According to r2SCAN, Ca3Zn3BiAs2H3 (R3) has an E_form of -0.69 eV per atom.
At the vdW-DF2 level, CsBiS2 (cesium bismuth sulfide) (R3m) shows an E_form of -0.94 eV per atom.
According to PET-OMat-S (machine-learned potential), ZnCd3S2Se2 (Cm) has an E_form of -0.65 eV per atom.
At the MS-PBEl level, Mg4ZnCd3Al4 (P-43m) shows an E_form of 0.07 eV per atom.
At the MACE-MPA-0 (machine-learned potential) level, intermetallic WMoAgAl9 (P312) shows an E_form of -0.14 eV per atom.
At the SevenNet-0+D3(BJ) (machine-learned potential) level, ordered BiSbSe0.5Te2.5 (C2/m) shows an E_form of -0.23 eV per atom.
According to LDA, MgCd2HgS4 (Pm) (remark: doubtful: it includes the strain energy of another functional's geometry) has an E_form of -0.78 eV per atom.
According to LDA, Ta2NbAsN2 (Amm2) has an E_form of -1.04 eV per atom.
At the MACE-MPA-0 (machine-learned potential) level, AgNi2VS4 (silver nickel vanadium sulfide) (P-42m) shows an E_form of -0.52 eV per atom.
According to r²SCAN+SOC, intermetallic MoRu2Cu (P4/mmm) has an E_form of 0.12 eV per atom.
According to SevenNet-0 (machine-learned potential), SiO2 (C2/m) has an E_form of -2.59 eV per atom. When SiO2 (alpha quartz, P3121) is measured, the formation enthalpy is -910.94 kJ/mol.
According to AM05, Ca2Ni3Au (R-3m) has an E_form of -0.28 eV per atom.
According to AM05, intermetallic LaAuCu2 (R3m) (remark: doubtful: it includes the strain energy of another functional's geometry) has an E_form of -0.30 eV per atom.
At the r2SCAN level, BaPdInGa (R3m) shows an E_form of -0.61 eV per atom.
According to PET-OMat-S (machine-learned potential), MgScIrGe (magnesium scandium iridium germanide) (F-43m) has an E_form of -0.52 eV per atom.
At the rev-vdW-DF2 level, PbGe4SeTe4 (I4/mmm) shows an E_form of -0.23 eV per atom.
At the WC level, YNi2In4 (I4/mmm) shows an E_form of -0.06 eV per atom.
At the PBEsol level, intermetallic BaIr2Cd (R-3m) shows an E_form of 0.01 eV per atom.
At the r2SCAN level, AgCuHfSe3 (silver copper hafnium selenide) (Cmcm) shows an E_form of -0.79 eV per atom.
According to r2SCAN, InGa3Al2As6 (indium gallium aluminum arsenide) (Pmm2) has an E_form of -0.49 eV per atom.
At the MACE-MPA-0 (machine-learned potential) level, Na2UO4 (sodium uranium oxide) (I4/mmm) shows an E_form of -2.72 eV per atom. In the lab, Na2UO4 (α, Pbam) shows a formation enthalpy of -1897.7 kJ/mol (298.15 K, solution calorimetry).
At the BEEF-vdW level, Cd3In3Bi3SeS2 (Cm) shows an E_form of -0.25 eV per atom.
According to r2SCAN, Sr2InO3Cl (P4/nmm) has an E_form of -2.58 eV per atom.
At the PBEsol level, ordered Rb0.5K0.5CdP (P-3m1) shows an E_form of -0.33 eV per atom.
According to PET-OMat-S (machine-learned potential), ordered Ba0.75Sr0.25CaSb (Amm2) has an E_form of -0.92 eV per atom.
According to PBEsol, In2Al2As3Bi (Pmm2) has an E_form of -0.17 eV per atom.
According to PBEsol, Rb2KPdCl4F2 (C2/m) has an E_form of -1.68 eV per atom.
According to LAK, ordered In0.5Al0.5P0.5Sb0.5 (P2221) (remark: doubtful: it includes the strain energy of another functional's geometry) has an E_form of -0.35 eV per atom.
At the PET-MAD-S 1.6+D3(BJ) (machine-learned potential) level, antifluorite Na2Se (Fm-3m) shows an E_form of -1.30 eV per atom. When it is measured, the formation enthalpy is -342 kJ/mol (298 K, thermochemical tables).
At the vdW-DF3-opt2 level, AgMgZnGaS4 (I-4) shows an E_form of -0.91 eV per atom.
At the LDA level, PbSi7C8 (R3m) shows an E_form of 0.06 eV per atom.
At the PBEsol level, NaTlAg2Te2 (sodium thallium silver telluride) (P-3m1) shows an E_form of -0.32 eV per atom.